{"formula": "MgZnO2", "sg": "I41/amd", "xc": "r²SCAN", "density [g/cm³]": 5.29, "energy above competing phases [meV/atom]": 45}
{"formula": "F7 Ga1 Pb1", "sg": "Imma, orthorhombic", "xc": "r2SCAN+rVV10", "density-of-states mass of the electrons [mₑ]": 0.74, "density-of-states mass of the holes [mₑ]": 14.70, "electrons' least distance to the next band, among the states near their edge [eV]": 1.06, "electron mass in the lightest direction [mₑ]": 0.71, "electron mass in the heaviest direction [mₑ]": 0.83, "distance from the electrons' edge to the other spin's [eV]": 0.00}
{"formula": "Cu2Te (cuprous telluride)", "sg": "P-3m1, trigonal", "xc": "r²SCAN", "net moment [μB per atom]": 0.00}
{"formula": "As1 Au1 Ca2", "sg": "P2_1/m, monoclinic", "xc": "r²SCAN", "volume [Å³ per atom]": 24.7}
{"formula": "B2 Ga2 Na2 O7", "sg": "P-31c, trigonal", "xc": "r²SCAN", "volume [Å³ per atom]": 12.2}
{"formula": "TaCoPtZn", "sg": "F-43m", "xc": "r²SCAN", "density [g/cm³]": 14.36, "energy above competing phases [meV/atom]": 20, "cohesive energy [eV/atom]": 5.36, "states at Fermi level [per eV per atom]": 0.07}
{"formula": "Gd3 O6 Y1", "sg": "R-3, rhombohedral", "xc": "r²SCAN", "net moment [μB per atom]": 0.00}
{"formula": "Si1 Ta1", "sg": "Immm, orthorhombic", "case": "single antimony impurity atom", "xc": "r²SCAN", "heat of solution of Sb [eV]": 1.54, "heat of solution of Sb at saturation [eV]": 1.54, "change of volume by one atom of Sb [Å³]": 8.7, "excess of the heat at saturation over that from the element [eV]": 0.00}
{"formula": "Ce2 Ge4 O16 Pb1 Th1", "sg": "P1, triclinic", "xc": "r²SCAN", "volume [Å³ per atom]": 12.1}
{"formula": "Ba16CuAl6TaSb8S40", "sg": "P1", "xc": "HSEsol", "net moment [μB per atom]": 0.00}
{"formula": "ZnAl2As2Te", "sg": "Pmn21", "xc": "a search for surface states (r2SCAN)", "calculated reach of empty surface states into the gap [eV]": 0.02, "calculated reach of filled surface states into the gap [eV]": 0.00, "calculated part of the gap that surface states fill [eV]": 0.02}
{"formula": "Al13 Na3 Te20", "sg": "R3, rhombohedral", "xc": "r2SCAN+rVV10", "volume [Å³ per atom]": 30.9}
{"formula": "Nb1 Ni1 Sn1", "sg": "F-43m, cubic", "xc": "r²SCAN", "volume [Å³ per atom]": 17.8}
{"formula": "RhAs", "sg": "Pnma", "xc": "HSE", "energy of formation [eV per atom]": -0.69}
{"formula": "MgTc2O8", "sg": "P-3m1", "xc": "r²SCAN", "energy of formation [eV per atom]": -1.82}
{"formula": "Ge3 K1 Sn2", "sg": "C2/m, monoclinic", "xc": "r²SCAN", "net moment [μB per atom]": 0.00}
{"formula": "As8 Pb1 Si6 Zn2", "sg": "P4_332, cubic", "case": "neutral vacant zinc site, Zn-rich conditions", "xc": "r²SCAN", "defect formation energy [eV]": 1.72}
{"formula": "Cu1 O4 Y2", "sg": "Cmce, orthorhombic", "xc": "r2SCAN+U+rVV10", "largest atomic moment [μB]": 0.57, "magnetisation [T]": 0.00, "lead of parallel spins over the best other order [meV per magnetic atom]": -159}
{"formula": "Pd1 Te8 Ti4", "sg": "P3m1, trigonal", "xc": "r²SCAN", "energy of formation [eV per atom]": -0.74}
{"formula": "LiFePt2", "sg": "P4/mmm", "xc": "r²SCAN", "density [g/cm³]": 13.94, "energy above competing phases [meV/atom]": 72, "cohesive energy [eV/atom]": 4.84, "states at Fermi level [per eV per atom]": 0.39}
{"formula": "Cu3 Li3 Ni6 Si4", "sg": "F-43m, cubic", "xc": "r²SCAN", "shear modulus [GPa]": 80, "Young's modulus [GPa]": 206}
{"formula": "Cd1 F3 In1(001) surface", "sg": "P4/nmm, tetragonal", "xc": "r2SCAN+rVV10", "surface energy [J/m²]": 0.28}
{"formula": "Zn2As2O7 (zinc pyroarsenate)", "sg": "P2_1/c, monoclinic", "lab value": "Zn2As2O7 (C2/c): volume = 12.13 Å³/atom (240 K, diffraction)", "xc": "r²SCAN", "volume [Å³ per atom]": 11.5}
{"formula": "S2 Sr1 Tl2", "sg": "R-3m, rhombohedral", "xc": "HSE", "calculated band gap [eV]": 2.13}
{"formula": "beta-distrontium silicate", "sg": "P2_1/c, monoclinic", "lab value": "formation enthalpy = -2329 kJ/mol (monoclinic)", "xc": "r2SCAN+rVV10", "energy of formation [eV per atom]": -3.36}
{"formula": "Ga27 In3 O48 Rh2(110) surface", "sg": "P1, triclinic", "xc": "r²SCAN", "surface energy [J/m²]": 0.71}
{"formula": "Ag6 Al11 Cu6 S24 Tl1", "sg": "C2, monoclinic", "xc": "an optimally tuned hybrid with spin-orbit coupling", "calculated band gap [eV]": 2.20}
{"formula": "Ag16HfTa14MoO48", "sg": "R3", "case": "(10-14) surface", "xc": "r²SCAN", "surface energy [J/m²]": 1.21}
{"formula": "C2 Nb1 Ta1(001) surface", "sg": "I4_1/amd, tetragonal", "xc": "r²SCAN", "work function [eV]": 3.62}
{"formula": "Mg2Ti3O8", "sg": "P4332", "xc": "HSE", "calculated band gap [eV]": 5.18}
{"formula": "Mg3N2", "sg": "Amm2", "xc": "r²SCAN", "volume [Å³ per atom]": 14.2}
{"formula": "CuCrO4", "sg": "Pnma", "xc": "r2SCAN+rVV10", "energy of formation [eV per atom]": -1.48}